Simulation summary

- 24R-silicon carbide: non-SCC DFTB (tight binding) volume per atom 10.5 A^3/atom [experimental value: volume = 10.37 Å³/atom (24-layer polytype, diffraction)]
- ZrTa3Nb4N8 (zirconium tantalum niobium nitride) in P3m1, pressurized to 6 GPa: r2SCAN volume per atom 10.6 A^3/atom
- In2Ga3AlAs6 (indium gallium aluminum arsenide) in P1, -2.4% biaxial strain parallel to (001): r2SCAN volume per atom 23.6 A^3/atom
- alpha-cristobalite silica: LDA volume per atom 12.6 A^3/atom [experimental value: volume = 14.27 Å³/atom (diffraction)]
- NbW4GeSi9 in I4mm: PBE volume per atom 14.1 A^3/atom
- GeScSbTe4 in R3m: rev-vdW-DF2 volume per atom 30.0 A^3/atom
- delta′-Ti2N in I41/amd, +0.75% biaxial strain in the (001) plane: PBEsol volume per atom 12.5 A^3/atom [experimental value: unstrained Ti2N (I41/amd): volume = 12.58 Å³/atom (diffraction)]
- Ga2NP in P-6m2: LDA volume per atom 18.9 A^3/atom
- Co-Pd-Ni compound Co2PdNi in Pmmm: PET-OMat-S (machine-learned potential) volume per atom 12.1 A^3/atom
- aluminum chloride in C2/m, +1.2% biaxial strain parallel to (001): PET-MAD-S 1.6+D3(BJ) (machine-learned potential) volume per atom 22.5 A^3/atom [experimental value: unstrained AlCl3 (C2/m): volume = 22.09 Å³/atom (diffraction)]
- alpha-iron: r2SCAN volume per atom 11.7 A^3/atom [experimental value: volume = 11.78 Å³/atom (diffraction)]
- tetragonal Mo5Si3 in I4/mcm: r2SCAN volume per atom 14.2 A^3/atom [experimental value: volume = 14.17 Å³/atom (diffraction)]